| Compound | Space group | Case | Functional | Remark | Result | experiment |
|---|---|---|---|---|---|---|
| Mg2Cd4Se3Te3 | P3m1 | external pressure of 6 GPa | HSE | - | calculated lowest direct bandgap 1.632 eV | - |
| BiAlO3 | R3m | +0.5% isotropic strain within the (0001) plane | GGA-PBEsol | - | cell parameter a 5.382 angstrom; cell parameter along the c axis 6.693 angstrom; density 8.425 g/cm^3; ⟨d_NN⟩ 1.948 angstrom; minimum distance from Bi to its nearest neighbors 2.271 angstrom; longest Bi–neighbour distance in the first coordination sphere 2.271 angstrom | unstrained BiAlO3 (perovskite, R3c): density = 8.201 g/cm³ (from unit-cell volume) |
| Ni | Fm-3m | - | GGA-PBEsol | - | net spin moment 0.64 μB per atom | saturation moment per atom = 0.606 μB (fcc, 0 K) |
| ZrS2 | - | sheet, in-plane strain: +2%, biaxial | LDA | - | wavenumber of the lowest-lying optical phonon at the Brillouin zone centre (negative if imaginary) 157.7 cm-1 | - |
| SnSi4Ge5 | Cm | +1.5% strain applied along the [010] axis | GGA-PBEsol | - | longest Sn–neighbour distance in the first coordination sphere 2.626 angstrom | - |
| GaAs | P63/mmc | - | GFN1-xTB (tight binding) | - | V/N 19.8 Å3/atom | GaAs (F-43m): volume = 22.59 Å³/atom (diffraction) |
| ZrSnSSe3 | P3m1 | +1.2% isotropic strain within the (0001) plane | r2SCAN+rVV10 | - | harmonic mean of the directional hole effective masses 0.700 m_0; ΔE vs. the undeformed cell 3.321 meV per atom; average in-plane normal stress (+ tensile, − compressive) 1.701 GPa | - |
| Pb2Zn2SSe3 | Pm | - | LDA | doubtful: it includes the strain energy of another functional's geometry | formation energy from the elements -0.51 eV per atom | - |
| 2H-WSSe | - | applied [0001]–[11-20] shear of +3.6% | HSE | - | calculated electronic band gap 1.28 eV | WSSe (P3m1): optical gap = 1.84 eV (film, 1 layer, photoluminescence band centre) |
| HfPtS4 | P2/m | -3.6% biaxial strain parallel to (100), zero out-of-plane strain | SevenNet-0+D3(BJ) (machine-learned potential) | - | ΔE vs. the undeformed cell 27.13 meV per atom; average in-plane normal stress (+ tensile, − compressive) -7.077 GPa | - |
| Tl2LiSbI6 | Fm-3m | - | GGA-PBEsol | - | formation energy from the elements -0.70 eV per atom | - |
| WMoSe4 | - | sheet | revTPSS | - | ionization energy 5.31 eV | - |